Calculations on Cs2W3O9(TeO3) in P63 with BLYP yield a static dielectric constant of 21.8. With r²SCAN-L, we obtain for Cs₂Ag₂TiS₄ in #132 a lattice constant a of 6.077 Å and a lattice constant c of 13.727 Å. When it is measured, a = 6.024, c = 13.566 Å (153 K, diffraction). Calculations on Ti5Ge3 in P63/mcm with r²SCAN+D4 yield a net magnetic moment of 0.00 μB per atom. With B3LYP, we obtain for rutile cobalt fluoride a lattice constant a of 4.744 Å and a lattice constant c of 3.210 Å. Experiment gives CoF2 (P42/mnm) a = 4.71, c = 3.2 Å (C4 (rutile) type). With r²SCAN, we obtain for AuI (gold(I) iodide) in #138 a cohesive energy of 2.41 eV per atom. Experimentally, AuI (P42/ncm) has a cohesive energy of 501 kJ/mol (heats of formation). With RPBE, we obtain for CsTbCdSe3 in Cmcm a volume of 35.3 Å³ per atom. Experiment gives it a volume of 31.23 Å³/atom (153 K, diffraction). With rev-vdW-DF2, we obtain for rock-salt YbS in Fm-3m a volume of 21.1 Å³ per atom. Measurements on it find a volume of 22.87 Å³/atom (diffraction). With rVV10, we obtain for Cr₂N (dichromium nitride) in #162 a spin moment of Cr of 0.91 μB. With r²SCAN, we obtain for Pd₂HfGa in #225 a formation energy of -0.74 eV per atom. Calculations on ZrO₂ (zirconium dioxide) in #137 with RPBE yield a lattice constant a of 3.645 Å and a lattice constant c of 5.373 Å. When it is measured, a = 3.596, c = 5.177 Å (diffraction). With r²SCAN0, we obtain for Tl₃VS₄ (thallium vanadium sulfide) in #217 a volume of 27.4 Å³ per atom. When it is measured, the volume is 26.41 Å³/atom (diffraction). Calculations on hexagonal iron germanide in #191 with rVV10 yield a volume of 14.7 Å³ per atom. Experimentally, FeGe (P213) has a volume of 12.89 Å³/atom (diffraction). Calculations on NaCl-type rubidium iodide (based on the r²SCAN-rVV10 crystal structure) with r²SCAN with spin-orbit coupling yield a calculated least direct gap of 4.23 eV. Experimentally, it has a band gap of 6.1 eV (rocksalt). Calculations on B27 iron monoboride with HSE06+D3 yield an elastic constant C33 of 369 GPa, an elastic constant C44 of 148 GPa and an elastic constant C66 of 164 GPa. With r²SCAN, we obtain for wurtzite cadmium selenide a formation energy of -0.76 eV per atom. In experiments on it, the formation enthalpy is -147.1 kJ/mol (α, 298.15 K, third-law evaluation, Knudsen effusion vapour pressure). With vdW-DF2, we obtain for LiYF4 in I41/a an elastic constant C33 of 151 GPa, an elastic constant C44 of 37.8 GPa and an elastic constant C66 of 26.5 GPa. When it is measured, the C33 is 156 GPa (single crystal), the C44 is 40.9 GPa (tetragonal, single crystal, 298 K) and the C66 is 17.7 GPa (tetragonal, single crystal, 298 K). Calculations on C15 YIr2 in Fd-3m with HSEsol yield a lattice constant a of 7.461 Å. In experiments on it, a = 7.5 Å (diffraction). Calculations on Cs₂AgF₄ in #64 with rVV10 yield a volume of 21.2 Å³ per atom. Experiment gives Cs2AgF4 (I4/mmm) a volume of 21.27 Å³/atom (diffraction). Calculations on rock-salt niobium monocarbide with GGA-PBE yield a TO phonon at Γ of 517 cm⁻¹. Experimentally, it has a zone-centre TO phonon of 17 THz (zone-centre optical mode, TO and LO not distinguished). Calculations on MAX-phase Ti₂GaN with GGA-PBEsol yield a lattice constant a of 2.979 Å and a lattice constant c of 13.183 Å. As measured, it has a = 3 Å. With HSE, we obtain for L12 LuPt₃ a net magnetic moment of 0.14 μB per atom. With DD-RSH-CAM with spin-orbit coupling, we obtain for demicheleite-(Br) (bismuth sulfobromide) in #62 (based on the r²SCAN-rVV10 crystal structure) a calculated band gap of 2.34 eV. Measurements on it find a band gap of 1.95 eV (experimental value quoted from Springer Materials). With vdW-DF-cx, we obtain for cubic perovskite potassium zinc fluoride a formation energy of -2.62 eV per atom. Calculations on green phase BaTm₂CuO₅ with revPBE yield a volume of 13.9 Å³ per atom. Measurements on it find a volume of 13.28 Å³/atom (diffraction). Calculations on Pb3(B3O7)(NO3) in Pnma with r²SCAN yield a volume of 13.6 Å³ per atom. When it is measured, the volume is 13.46 Å³/atom (293 K, diffraction). With LAK, we obtain for Na₂In₂GeSe₆ in #9 (based on the r²SCAN-rVV10 crystal structure) a calculated least direct gap of 2.12 eV. As measured, Na2In2GeSe6 (Cc) has a band gap of 2.47 eV (monoclinic). With MS2, we obtain for C14 ScMn₂ in #194 a volume of 15.3 Å³ per atom. Calculations on Mn2O3 in Pbca with PBE+D3 (remark: D3 may have made this false) yield a spin moment of Mn of 3.12 μB. When Mn2O3 (Pbca) is measured, the ordered moment is 3.5 μB (for Mn, 2 K, neutron powder diffraction). Calculations on BaCoF₄ in #36 with r²SCANh (remark: in its own antiferromagnetic order) yield a net magnetic moment of 0.00 μB per atom. With optB86b-vdW, we obtain for CaZn₂P₂ in #164 a formation energy of -0.75 eV per atom. With GGA-PBE, we obtain for GaAs (gallium arsenide) (remark: without LO-TO splitting) a highest zone-center phonon frequency of 252 cm⁻¹. When it is measured, the highest zone-centre phonon is 267.5 cm⁻¹ (zone-centre TO phonon). With revPBE, we obtain for orthorhombic tin monoselenide in #62 a static dielectric constant of 27.0. Experimentally, it has a static permittivity of 45 (orthorhombic, distorted NaCl).